PET-MAD-S 1.6 (machine-learned potential) predicts that AlAg [Pmma] (1:1 superlattice) has a V/N of 16 Å³/atom. As measured, AlAg (R-3m) has a volume of 17.18 Å³/atom (diffraction).
vdW-DF-cx predicts that Ni<sub>4</sub>SiGe<sub>3</sub> [Pm] has a V/N of 13 Å³/atom.